Calculated properties

Formula & Space group & System & Functional & Theoretical bandgap energy [eV] & measured \\
\hline
MgGeO3 ilmenite & - & - & HSEsol & 5.35 & MgGeO3 (Pbca): optical gap 5.68 eV (polycrystal, 295 K, diffuse reflectance) \\
NbMn & - & film with its surfaces parallel to the (010) planes, about 11 Å thick ({110} on the underlying cubic axes), with Fe for the outermost Mn & vdW-DF-cx & 0.00 & - \\
alpha-NaAlO2(11-20) slab & - & 8.6 Å film & optB86b-vdW & 2.93 & - \\
Bi4Sb2Te2S7 & - & sheet & vdW-DF-C09 & 0.99 & - \\
TiWO5(100) slab & Pmn2_1 & 3.8 Å film & DFT (r2SCAN) & 3.08 & - \\
InGaPAs(11-20) slab & R3m & 6.2 Å film & HSE06@PBE & 1.11 & - \\
LiNbO3-type LiTaO3(11-20) slab & - & 10.3 Å film & r²SCAN+D3(BJ) & 4.02 & bulk LiTaO3 (R3c): band gap 4.7 eV \\
LiMg4B3N6 & Im-3m & - & HSE06@PBE & 2.45 & - \\